alpha-Zn2BaAs2 (space group Pnma, no. 62), geometry optimized with r2SCAN by B3LYP -> calculated E_gap 1.3 eV [experiment: Zn2BaAs2 (tetragonal ThCr2Si2-type (beta), I4/mmm): band gap 0.23 eV (ceramic, four-probe dc conductivity)]
tetragonal LaOCl (space group P4/nmm, no. 129), geometry optimized with r2SCAN by r2SCANh -> calculated E_gap 5.5 eV
SnTi2C MAX phase by vdW-DF-cx -> formation energy -0.8 eV atom⁻¹
chalcopyrite LiGaTe2 (space group I-42d) by r2SCAN+D4 -> cell length a 6.336 angstrom, lattice constant c 11.782 angstrom [experiment: a = 6.338, c = 11.701 Å (chalcopyrite, 300 K, powder XRD)]